Simulation summary

Formula & Symmetry & Case & Theory & Remark & Result & experimental value \\
\hline
orthorhombic lanthanum orthotantalate & - & - & r²SCAN & - & static dielectric constant ε_0 47.0 & LaTaO4 (monoclinic P21/c): static permittivity 21.2 (ceramic, 300 K, infrared reflectivity fit) \\
monoclinic Pb1 S4 Sn1 & P21/c & - & HSE & - & calculated density 4.644 g/cm³; average nearest-neighbour interatomic distance 2.368 Å; length of lattice vector a 6.867 Å; cell parameter along the b axis 6.875 Å; lattice constant c 6.881 Å; angle between the a and c axes of the conventional cell 91.30 degrees & - \\
WSSe & R3m & - & r2SCAN+D3(BJ) & - & volume 19.2 Å^3/atom & - \\
NbWCr2 & Fm-3m & - & r²SCAN & - & formation energy per atom 0.14 eV/atom & - \\
monoclinic Hg1 K2 S1 Se3 Si1 & Cm & - & GGA-PBEsol & - & formation energy per atom -0.74 eV/atom & - \\
monoclinic ordered SiS0.5Te0.5Se & Cm & - & HSE06+D3 & - & largest normal-mode wavenumber at the simulation cell's Brillouin-zone center 561.4 1/cm; ΔE_mix vs. Cm Si2SSe3 and Cm Si2STe3 8.038 meV per atom & - \\
trigonal Al4 As2 N1 P1 & P3m1 & - & HSE & without LO-TO splitting & maximum zone-center phonon frequency (no LO-TO splitting) 722 1/cm & - \\
tetragonal Cd1 N2 Ta1 & P4/mmm & - & PET-OMat-S (machine-learned potential) & - & volume 11.9 Å^3/atom & - \\
monoclinic ordered In0.5Al0.5BN2 & Pm & - & r²SCAN & - & average electron effective mass 0.37 m₀ & - \\
rhombohedral Ca2 Ni1 Rh3 & R-3m & - & GGA-PBEsol & - & C33 216.6 GPa; C44 53.19 GPa; Poisson's ratio from the Hill-averaged bulk and shear moduli 0.312; speed of sound (longitudinal, polycrystalline) 5.289 km s⁻¹; transverse acoustic velocity v_T in polycrystalline form 2.765 km s⁻¹; θ_D from the mean sound velocity 361.2 K & - \\
monoclinic ordered PbS0.5Se0.5 & C2/m & (001) in-plane biaxial strain of -3% & r²SCAN & without LO-TO splitting & maximum zone-center phonon frequency (no LO-TO splitting) 220 1/cm & - \\
cubic ordered Mg0.5Zn0.5Lu & Fm-3m & - & MS0 & - & formation energy per atom -0.15 eV/atom & - \\
tetragonal Nb1 Zn3 Zr2 & P4/mmm & - & r2SCAN+rVV10 & - & DOS within ~0.2 eV of E_F 0.557 states/eV per atom & - \\
tetragonal As2 B3 In1 Sb2 & P-4m2 & - & AM05 & doubtful: it includes the strain energy of another functional's geometry & formation energy per atom 0.30 eV/atom & - \\
rhombohedral Li3 S3 Ta1 Te1 & R3m & - & DFT-LDA & without LO-TO splitting & maximum zone-center phonon frequency (no LO-TO splitting) 483 1/cm & - \\
RbRhSe2 & R3m & - & GGA-PBEsol & - & volume 23.5 Å^3/atom & - \\
trigonal Br6 Ca1 La1 Na1 & P3 & - & HSE & - & formation energy per atom -2.13 eV/atom & - \\
cubic B1 Nb2 Ru6 & Fm-3m & - & HSE & - & DOS within ~0.2 eV of E_F 0.262 states/eV per atom; Voigt–Reuss–Hill shear modulus 170.3 GPa; polycrystalline Young's modulus (Hill) 431.5 GPa; C11 497.3 GPa; C12 214.3 GPa; C44 192.7 GPa & - \\
TiO2-II & Pbcn & - & PBEsol+DMFT & - & largest persistent d-electron local moment in the paramagnet 0.028 μ_B; instantaneous d-shell moment (maximum over sites) 1.155 μ_B & - \\
W2Rh & Fd-3m & on the lattice of Cr2Rh & HSE & without LO-TO splitting & maximum zone-center phonon frequency (no LO-TO splitting) 449 1/cm & - \\
C15b MgSnCu4 & - & - & HSE & - & DOS within ~0.2 eV of E_F 0.123 states/eV per atom & - \\
tetragonal Ba1 N1 Nb1 O2 & P4mm & - & rSCAN & - & calculated lowest direct bandgap 2.324 eV & - \\
LaCuOTe & P4/nmm & - & MS0 & - & volume 20.1 Å^3/atom & - \\
tetragonal Cr1 W1 Zr4 & P4/mmm & at the lattice parameters of Ta4WCr & r²SCAN & - & average nearest-neighbour interatomic distance 2.721 Å; average distance from the Zr site to its 14 nearest neighbors 2.978 Å & - \\
rhombohedral As1 Cd1 Ga1 Se1 & R3m & - & HISS+SOC & - & calculated E_gap 1.32 eV & - \\
tetragonal K1 O4 Rb2 V1 & I-42m & at 2.5 gigapascals & r2SCAN+D3(BJ)-ATM & without LO-TO splitting & maximum zone-center phonon frequency (no LO-TO splitting) 842 1/cm & - \\
Mo2P3 & P-6m2 & - & optPBE-vdW & - & formation energy per atom -0.53 eV/atom & - \\
monoclinic As1 Ca3 La3 P2 S3 & Cm & - & PET-MAD-S 1.6 (machine-learned potential) & - & Voigt–Reuss–Hill shear modulus 37.35 GPa; polycrystalline Young's modulus (Hill) 91.57 GPa; largest normal-mode wavenumber at the simulation cell's Brillouin-zone center 257.6 1/cm; ΔE_mix vs. R3m CaLaAsS and R3m CaLaPS -0.502 meV per atom; Poisson's ratio from the Hill-averaged bulk and shear moduli 0.226; speed of sound (longitudinal, polycrystalline) 5.095 km s⁻¹ & - \\
tetragonal ordered CdS0.5Te0.5 & P-4m2 & ε_[100] = +1.2%, uniaxial & B3LYP & - & calculated E_gap 1.55 eV & - \\
MgAl2HfO6 & R3 & - & EV93 & doubtful & m_h* (harmonic average over directions) 1.186 m₀ & - \\
cubic Rh3 Ru1 Sr8 & Pm-3m & - & r²SCAN & - & wavenumber of the lowest-lying optical phonon at the Brillouin zone centre (negative if imaginary) -44.96 1/cm & - \\
monoclinic Ag4 S1 Te3 Ti1 & Cm & - & GGA-PBEsol & doubtful & average electron effective mass 0.83 m₀ & - \\